DFT results

crystal  symmetry  lab value  theory  result
purple plague (AuAl2)  -  volume = 18.00 Å³/atom (diffraction)  MS2  cell volume per atom 18.1 Å³ per atom
Heusler MnNi2Sb  Fm-3m  volume = 13.50 Å³/atom (diffraction)  DFT-PBEsol  cell volume per atom 13.3 Å³ per atom
SnSiO4  No. 5  -  MACE-MPA-0 (machine-learned potential)  formation energy -2.21 eV per atom
AlIn2N2Sb  No. 6  -  DFT-PBEsol  cell volume per atom 18.9 Å³ per atom